Q: What does MACE-MPA-0 (machine-learned potential) give for trigonal TiTa₂WCo₈ in P3m1, No. 156?
A: The lowest zone-centre optic mode frequency (negative when imaginary) is 71.16 cm-1.

Task: estimate the DFT-PBE result for trigonal WMoS₃Se in P3m1, No. 156.
Answer: calculated band gap 0.71 eV

Q: What does HSE03 give for Ba3ZrTi2O9 in P4/mmm (+1.5% biaxial strain in the (100) plane)?
A: The calculated lowest direct bandgap is 3.115 eV.

Task: estimate the DFT-PBEsol result for hexagonal Pd₃CuIn₂ in P-6m2, No. 187 (external pressure of 12 GPa).
Answer: average volume per atom 14.8 Å³/atom

Experiment gives LiCrO2 (R-3m) a volume of 8.76 Å³/atom (diffraction).
Task: estimate the PET-OMat-S (machine-learned potential) result for layered LiCrO₂ in R-3m, No. 166 (remark: not the ground state).
Answer: average volume per atom 9.2 Å³/atom

When YAlO3 (Pnma) is measured, the longitudinal speed of sound is 8.127 km/s (isotropic value from measured K). When YAlO3 (perovskite structure, Pnma) is measured, the transverse speed of sound is 4.57 km/s (polycrystal).
Task: estimate the DFT (r2SCAN) result for cubic perovskite YAlO₃.
Answer: elastic stiffness constant C44 164.6 GPa, ν_H 0.217, v_L (polycrystal) 8.855 km s⁻¹, shear sound speed (polycrystalline) 5.321 km s⁻¹ and θ_D from elastic constants 813.9 K

Task: estimate the DFT (LDA) result for trigonal Ba₂SrSi₆ in P-3m1, No. 164.
Answer: DOS near E_F (about ±0.2 eV) 0.302 states/eV per atom

As measured, HgS (F-43m) has a volume of 25.05 Å³/atom (diffraction).
Task: estimate the LAK result for beta-HgS.
Answer: average volume per atom 27.6 Å³/atom

Task: estimate the rev-vdW-DF2 result for orthorhombic CoGeH₃ in Cmcm, No. 63 (external pressure of 4 GPa).
Answer: DOS near E_F (about ±0.2 eV) 0.375 states/eV per atom

Task: estimate the DFT-PBEsol result for tetragonal Sn₂ZrTiO₆ in P4mm, No. 99.
Answer: calculated lowest direct bandgap 2.240 eV

Task: estimate the HSE06@PBE result for a freestanding sheet of Pb₂SSe (under an in-plane biaxial strain of +1%).
Answer: calculated lowest direct bandgap 1.811 eV

Task: estimate the PET-OMAD-S (machine-learned potential) result for SrHf5 in P2/m (+2.25% uniaxial strain along [010]).
Answer: strain energy 3.330 meV per atom and uniaxial stress (tension positive) 1.929 GPa

Q: What does PBE+U give for hexagonal Na₆MnO₄ in P6₃mc, No. 186?
A: The lattice parameter a is 7.769 Å and the unit-cell edge length c is 5.969 Å.

Q: What does DFT-PBEsol give for orthorhombic HfMoO₅ in Pmn2₁, No. 31 (external pressure of 6 GPa)?
A: The d_max from O to its first coordination shell is 2.014 Å and the volume change is -3.491 %.

Q: What does PBE+rVV10L give for KMgScN2 in P-4m2?
A: The effective mass of electrons is 0.39 m_e.

Measurements on LiNbO3 (rhombohedral, R3c) find a formation enthalpy of -1342 kJ/mol (powder, 298 K, oxide melt solution calorimetry with thermochemical cycle).
Task: estimate the DFT-PBEsol result for paraelectric LiNbO₃ (remark: doubtful: it includes the strain energy of another functional's geometry).
Answer: formation energy -2.62 eV per atom

Q: What does MACE-MPA-0 (machine-learned potential) give for Mn2IrPd in C2/m (-1% biaxial strain in the (001) plane)?
A: The strain energy is 2.066 meV per atom and the mean in-plane normal stress in the tension-positive convention is -2.329 GPa.

Q: What does HSE06@PBE give for InGaAl2O6 in Cm (-3% uniaxial strain along [100], other dimensions held)?
A: The calculated band gap is 4.50 eV.

Q: What does DFT (r2SCAN) give for tetragonal Mg₂ZnO₃ in I4/mmm, No. 139 (+4.5% shear, axes [001] and [110])?
A: The calculated band gap is 3.10 eV.

In experiments on BP (F-43m), the smallest direct gap is 4.25 eV (film, photo- and electroreflectance).
Task: estimate the GW (G₀W₀@PBE) result for zinc-blende BP in F-43m, No. 216.
Answer: calculated lowest direct bandgap 4.333 eV

Task: estimate the MACE-MPA-0+D3(BJ) (machine-learned potential) result for trigonal HfZrS₃Se in P3m1, No. 156.
Answer: lowest zone-centre optic mode frequency (negative when imaginary) 23.25 cm-1

Q: What does PBE+U give for rhombohedral FeNi₂TeO₆ in R3, No. 146?
A: The average volume per atom is 11.1 Å³/atom.

Task: estimate the MACE-MPA-0 (machine-learned potential) result for tetragonal Mg₄As₂Se in P4/mmm, No. 123 (remark: without LO-TO splitting).
Answer: top zone-centre optical mode 255 cm-1

Q: What does PBE0@PBE give for trigonal LaYO₃ in P-3m1, No. 164 (under biaxial strain of +3% in the (0001) plane)?
A: The calculated band gap is 6.33 eV.

Task: estimate the optB88-vdW result for Zr3ZnN in Cmcm.
Answer: DOS near E_F (about ±0.2 eV) 0.663 states/eV per atom

Q: What does DFT (r2SCAN) give for trigonal Al₈P₂N₃Sb₃ in P3m1, No. 156?
A: The formation energy is -0.36 eV per atom.

Q: What does GFN1-xTB (tight binding) give for hexagonal TiO₂ in P6₂22, No. 180?
A: The ΔE relative to P3121 is 0.00 meV per atom.

Q: What does MS2 give for trigonal Al₂PAs in P3m1, No. 156?
A: The calculated lowest direct bandgap is 2.521 eV.

Task: estimate the DFT (r2SCAN) result for hexagonal VSiC₂ in P6₃mc, No. 186 (in the TaSiC₂ lattice).
Answer: DOS near E_F (about ±0.2 eV) 0.543 states/eV per atom

Q: What does PET-MAD-S 1.6 (machine-learned potential) give for cubic MgAg₂ in Fd-3m, No. 227 (in the MgCu₂ lattice)?
A: The lowest zone-centre optic mode frequency (negative when imaginary) is -107.0 cm-1.

Task: estimate the DFT (LDA) result for MnCoPt3Ni3 in P-4m2.
Answer: average volume per atom 12.1 Å³/atom

Q: What does DFT (LDA) give for a freestanding sheet of ScTeCl (uniaxial strain ε_yy = +1.2%, y in-plane and ⊥ shortest lattice vector) (remark: without LO-TO splitting)?
A: The top zone-centre optical mode is 454 cm-1.